First-principles data

Formula  Symmetry  Method  Result  measured
SrTl  Pm-3m  vdW-DF-cx  mean atomic volume 32.9 Å3/atom  volume = 32.58 Å³/atom (diffraction)
AgBiCl2Se  Cmcm  rev-vdW-DF2  mass per unit volume 6.110 g cm⁻³; average nearest-neighbor distance 2.729 Å; a-axis length 4.091 Å; lattice parameter b 13.95 Å; lattice parameter c 8.890 Å; mean bond length between the Se site and its 4 nearest neighbours 2.660 Å  -
BaS3Zr  P63/mmc  PBE  formation energy -1.80 eV/atom  -
CO2  P6222  HSE06@PBE  theoretical band gap 8.64 eV  -